Simulation summary

## β-Si3N4 in P63/m, +2.4% biaxial strain in the (0001) plane
HSE06@PBE results
calculated band gap: 5.7 eV
lab value: unstrained Si3N4 (cubic spinel, Fd-3m): band gap 4.8 eV (powder, soft X-ray absorption and emission spectroscopy)

## 4H-carborundum
PBE results
calculated band gap: 2.2 eV
lab value: band gap 3.26 eV (4H, indirect)

## GaSb in Cmcm, on the lattice of InSb
PBE results
calculated band gap: 0.0 eV
lab value: unstrained GaSb (zincblende, F-43m): band gap 0.75 eV (300 K, direct)

## InSc5N6 in P2/m
PW91 results
calculated band gap: 0.6 eV

## NbLi7O6 in R3
HSE06@PBE results
calculated band gap: 5.8 eV

## Al5GaN5P in P3m1
HSE03 results
calculated band gap: 0.0 eV

## hafnium titanate (HfTiO4) in C2/m, -1.5% uniaxial strain along [010]
PBEsol results
calculated band gap: 2.8 eV
lab value: HfTiO4 (orthorhombic, Pbcn): optical gap 3.42 eV (film, as deposited, indirect allowed transition, XPS Hf:Ti 0.48:0.52, optical absorption)

## corundum-type In2O3 in R-3c
HSE06 results
calculated band gap: 2.8 eV
lab value: optical gap 3.7 eV (corundum (α))